Compound, Symmetry, System, Functional, Remark, Result, lab value
CoRu₃La₂, "R-3m, No. 166", -, DFT (r2SCAN), -, lattice constant a 5.392 Å; lattice constant c 13.16 Å, -
ZnNi₄, "I4/m, No. 87", -, DFT-PBEsol, -, lattice constant a 5.538 Å; lattice constant c 3.510 Å; density 9.261 g/cm³; mean distance to the nearest neighbour 2.449 Å; shortest distance between two atoms 2.443 Å, -
SnMgRbCs, "Amm2, No. 38", -, DFT (r2SCAN), -, lattice constant a 6.795 Å; lattice constant b 11.86 Å; lattice constant c 9.111 Å, -
GeO, "Pca2₁, No. 29", -, r2SCAN+rVV10, -, lattice constant a 5.054 Å; lattice constant b 5.269 Å; lattice constant c 4.739 Å; density 4.665 g/cm³; mean distance to the nearest neighbour 1.918 Å; mean spacing of the layers 5.269 Å, -
ZnPdIrCa₂, "Imm2, No. 44", -, DFT (r2SCAN), -, lattice constant a 4.167 Å; lattice constant b 8.677 Å; lattice constant c 5.718 Å; density 7.136 g/cm³; mean distance to the nearest neighbour 2.731 Å; shortest distance between two atoms 2.514 Å, -
CoMg₄, "C2/c, No. 15", "Fe substituting for Co (FeCo), 1 in 6", DFT-PBEsol, -, lattice constant a 7.851 Å; lattice constant b 12.65 Å; lattice constant c 5.138 Å; mean distance from the doped site to its 10 nearest neighbours 2.636 Å; change in volume per atom 0.111 %, -
TlYSSe, "P6₃mc, No. 186", "Te substituting for Se (TeSe), 1 in 8", DFT (r2SCAN), -, lattice constant a 4.101 Å; lattice constant c 15.40 Å; mean distance from the doped site to its 6 nearest neighbours 3.184 Å; change in volume per atom 1.346 %, -
Ga₂ZnIr₄Fe, "P4/mmm, No. 123", "Ge substituting for Ga (GeGa) (site 1 of 2), 1 in 8", DFT-PBEsol, -, lattice constant a 4.244 Å; lattice constant c 5.987 Å; mean distance from the doped site to its 8 nearest neighbours 2.582 Å; change in volume per atom 0.094 %, -
WTaSi₄, "C2/m, No. 12", -, DFT (r2SCAN), -, lattice constant a 12.57 Å; lattice constant b 3.241 Å; lattice constant c 8.600 Å, -
Fe₃Sr₂O₃S₂, "Pbam, No. 55", -, DFT (r2SCAN), -, lattice constant a 7.454 Å; lattice constant b 10.09 Å; lattice constant c 3.960 Å, -
Mo₂N, "Pmmn, No. 59", -, DFT (r2SCAN), -, lattice constant a 2.888 Å; lattice constant b 4.191 Å; lattice constant c 5.950 Å; density 9.495 g/cm³; mean distance to the nearest neighbour 2.117 Å; shortest distance between two atoms 2.112 Å, "Mo2N (cubic, Fm-3m): density = 9.46 g/cm³ (298 K)"
ScPd2Ni, P4/mmm, -, DFT-PBEsol, -, lattice constant a 3.905 Å; lattice constant c 3.758 Å, -
Sn₂Li₂Se₃, "P-1, No. 2", "Pb substituting for Sn (PbSn), 1 in 10", DFT (r2SCAN), "doubtful: the cells may differ in a second way, such as a distortion that only some of them made, so their differences needn't come from the stated change", lattice constant a 4.349 Å; lattice constant b 6.737 Å; lattice constant c 7.105 Å; change in volume per atom 1.312 %, -
GaMn₃Hf₂, "P6₃/mmc, No. 194", -, DFT (r2SCAN), -, lattice constant a 4.925 Å; lattice constant c 8.183 Å, -
Al₄CuRu₃, "P4/mmm, No. 123", "Zn substituting for Al (ZnAl), 6.25% Zn", DFT (r2SCAN), -, lattice constant a 4.192 Å; lattice constant c 5.994 Å; mean distance from the doped site to its 14 nearest neighbours 2.751 Å; change in volume per atom 0.002 %, -
Ir₅Mn₃, "Cmmm, No. 65", "Co substituting for Mn (CoMn) (next to 10 Ir and 2 Mn), 1 in 12", DFT (r2SCAN), -, lattice constant a 7.362 Å; lattice constant b 7.767 Å; lattice constant c 3.875 Å; mean distance from the doped site to its 12 nearest neighbours 2.682 Å; change in volume per atom -0.320 %, -
Rb2Na3Br5, C2/m, -, DFT (r2SCAN), -, lattice constant a 15.76 Å; lattice constant b 4.490 Å; lattice constant c 11.29 Å, -
Co₆HfSi₆, "P6/mmm, No. 191", "Fe substituting for Co (FeCo), 5.56% Fe", DFT (r2SCAN), "doubtful: the cells may differ in a second way, such as a distortion that only some of them made, so their differences needn't come from the stated change", lattice constant a 4.842 Å; lattice constant c 7.496 Å; mean distance from the doped site to its 10 nearest neighbours 2.421 Å; change in volume per atom 0.162 %, -
PuNa₃O₄, "Fmmm, No. 69", -, DFT-PBEsol, -, lattice constant a 6.598 Å; lattice constant b 9.598 Å; lattice constant c 13.16 Å, "a = 13.302, b = 9.634, c = 6.651 Å (295 K, powder X-ray diffraction, on the paper's own axes)"
TaTe₂, -, two-dimensional structure, DFT (r2SCAN), -, lattice constant a 3.710 Å; height between the outermost atoms 3.616 Å, -
PtBaGe₃, "I4mm, No. 107", "Fe substituting for Pt (FePt), 1 in 5", DFT (r2SCAN), -, lattice constant a 4.562 Å; lattice constant c 10.26 Å; mean distance from the doped site to its 5 nearest neighbours 2.374 Å; change in volume per atom -1.444 %, -
PbMgSSe, "P2/m, No. 10", -, DFT (r2SCAN), -, lattice constant a 6.956 Å; lattice constant b 4.018 Å; lattice constant c 7.123 Å, -
MoWSn₂S₈, "P3m1, No. 156", "Sb substituting for S (SbS) (site 5 of 8), 1 in 32", r2SCAN+D3(BJ), -, lattice constant a 3.386 Å; mean distance from the doped site to its 3 nearest neighbours 2.766 Å; change in volume per atom 0.490 %, -
Ba₂SeTe, "R-3m, No. 166", -, hybrid DFT (HSE06), -, lattice constant a 4.828 Å; lattice constant c 23.75 Å; density 4.999 g/cm³; mean distance to the nearest neighbour 3.387 Å; shortest distance between two atoms 3.354 Å, -